Computed values

formula & space group & theory & result & experimental value \\
\hline
LiGdO2 & Pnma & DFT-r2SCAN & mean electron mass 1.70 m_e & - \\
BiSc6O12 & R-3 & DFT-r2SCAN & states at Fermi level with spin-orbit coupling 0.39 per eV per atom & - \\
WSb$_2$O$_6$ & No. 4 & DFT-r2SCAN & mean electron mass 1.80 m_e & - \\
ZnCo2F6 & P-31m & r2SCAN+U shifted to the HSE06 gap & onset of direct absorption at 1 per μm 4.88 eV; calculated onset above band gap 0.21 eV; onset of direct absorption at 10 per μm 7.01 eV; direct absorption at 589 nm 0.00 per μm; efficiency of an ideal solar cell 0.5 μm thick by direct absorption 0.0 % & - \\
Sr2Pt12Ge7 & P-6 & DFT-r2SCAN & energy of formation -0.61 eV/atom & - \\
C5H4O2N2 & P21 & r2SCAN+rVV10 & volume 9.3 Å³/atom & volume 10.17 Å³/atom (294 K, diffraction) \\
V3Co20B6 & Fm-3m & DFT-r2SCAN & field gradient Vzz (B) 0.34 ×10²¹ V/m²; field gradient's asymmetry (B) 0.00; quadrupole coupling size (B) 0.335 MHz; highest NQR line (B) 0.167 MHz & - \\
SrY$_6$Te$_8$ & No. 225 & r2SCAN+rVV10 & interband ε2 (0.5 eV) 2.9; interband ε2 (0.75 eV) 2.8; interband ε2 (1 eV) 5.0; interband ε2 (1.25 eV) 2.4; interband ε2 (1.5 eV) 1.7; interband ε2 (2 eV) 1.2 & - \\
Rb$_3$Tl$_4$Cl$_8$ & No. 12 & r2SCAN+rVV10 & mean electron mass 18.00 m_e & - \\
ScZrIn$_2$ & No. 47 & DFT-r2SCAN & mean spins with what they induce (Sc) 0.82 μB & - \\
ScZr$_2$Ni$_4$Si$_4$ & No. 71 & DFT-r2SCAN & nearest neighbours (Ni–Si) 2.35 Å; nearest neighbours (Sc–Si) 2.73 Å; nearest neighbours (Zr–Si) 2.79 Å & - \\
La$_8$PtZn$_2$ & No. 12 & DFT-r2SCAN & field gradient Vzz (Zn) -2.78 ×10²¹ V/m²; field gradient's asymmetry (Zn) 0.26; quadrupole coupling size (Zn) 8.20 MHz; highest NQR line (Zn) 2.43 MHz & - \\
NiRh5Ga6 & C2/m & DFT-r2SCAN & unscreened plasma energy of free electrons 4.74 eV; least unscreened plasma energy over polarisations 4.13 eV; lowest plasmon 19.14 eV; sunlight absorbed by an opaque piece 44 %; daylight through a 10 nm film 31 %; width of hyperbolic range 0.00 eV & - \\
SrAg$_2$SiSe$_4$ & No. 23 & r2SCAN+rVV10 & mean electron mass 0.23 m_e & - \\
Sc$_3$CoAl$_3$Si$_2$ & No. 189 & DFT-r2SCAN & elastic constant (C11) 221 GPa; elastic constant (C12) 53.3 GPa; elastic constant (C13) 67.7 GPa; elastic constant (C33) 214 GPa; elastic constant (C44) 114 GPa & - \\
C$_4$H$_7$LiO$_6$ & No. 14 & DFT-HSE06 & calculated band gap with spin-orbit coupling 4.51 eV & - \\
Ta$_3$NbC & No. 12 & DFT-r2SCAN & permittivity at 633 nm (ε1) -1.0; permittivity at 633 nm (ε2) 23 & - \\
PtIBr3 & Cc & r2SCAN+rVV10 & energy above hull 29 meV/atom; cohesive energy 2.66 eV/atom; density 6.28 g/cm³; formation energy with spin-orbit coupling -0.254 eV/atom & - \\
Y$_2$Co$_3$ & No. 64 & DFT-r2SCAN & states at the Fermi level 0.68 per eV per atom & - \\
K$_2$TiW$_3$O$_{12}$ & No. 166 & DFT-r2SCAN & nearest neighbours (W–O) 1.87 Å; nearest neighbours (Ti–O) 1.94 Å; nearest neighbours (K–O) 2.99 Å & - \\
K$_2$CePaSe$_4$ & No. 10 & r2SCAN+rVV10 & resistivity times mean free path along worst axis 164 ×10⁻¹⁶ Ω m²; spin polarisation of current 99 % & - \\
Ni4S & P-421c & DFT-r2SCAN & net moment 0.00 μB/atom & - \\
KAmW$_4$O$_{12}$ & No. 123 & r2SCAN+U & volume 13.0 Å³/atom & - \\
Sr$_2$GaAlS$_5$ & No. 36 & DFT-r2SCAN & bulk over shear modulus 1.88; longitudinal sound speed 5.02 km/s; transverse sound speed 2.80 km/s; mean sound speed 3.12 km/s; Debye temperature 330 K; minimum lattice thermal conductivity 0.75 W/(m K) & - \\